Simulation summary

r2SCAN meta-GGA run on FeBe4Zn (space group F-43m) finished: formation energy from the elements = -0.05 eV atom⁻¹
r²SCAN+rVV10 run on orthorhombic LiRhRuI6 (space group Fdd2) finished: formation energy from the elements = -0.43 eV atom⁻¹
r2SCAN meta-GGA run on trigonal Cr2SbAsO6 (space group P-3) finished: formation energy from the elements = -1.89 eV atom⁻¹
r2SCAN meta-GGA run on orthorhombic ScGa2 (space group Imma) finished: formation energy from the elements = -0.62 eV atom⁻¹
r²SCAN+rVV10 run on Na2SnGeSe4 (space group P2/m) finished: formation energy from the elements = -0.72 eV atom⁻¹
r2SCAN meta-GGA run on hexagonal HfZr2VAl3 (space group P-6m2) finished: formation energy from the elements = -0.32 eV atom⁻¹
r²SCAN+rVV10 run on CsLi4I3Cl2 (space group P-4m2) finished: formation energy from the elements = -1.73 eV atom⁻¹
r²SCAN+U run on monoclinic BaCo2O4 (space group P2_1/m) finished: formation energy from the elements = -1.77 eV atom⁻¹
DFT (PBE) run on orthorhombic TaW2BP2 (space group Amm2) finished: formation energy from the elements = -0.52 eV atom⁻¹
rev-vdW-DF2 run on monoclinic MgCl2·2H2O (space group C2/m) finished: formation energy from the elements = -1.42 eV atom⁻¹ [expt.: formation enthalpy -1280 kJ/mol for MgH4(ClO)2 (298.15 K, solution calorimetry)]
r²SCAN+rVV10 run on CuScS2 (space group P3m1) finished: formation energy from the elements = -1.51 eV atom⁻¹
r2SCAN meta-GGA run on rhombohedral Y2V2Co15 (space group R-3m) finished: formation energy from the elements = -0.07 eV atom⁻¹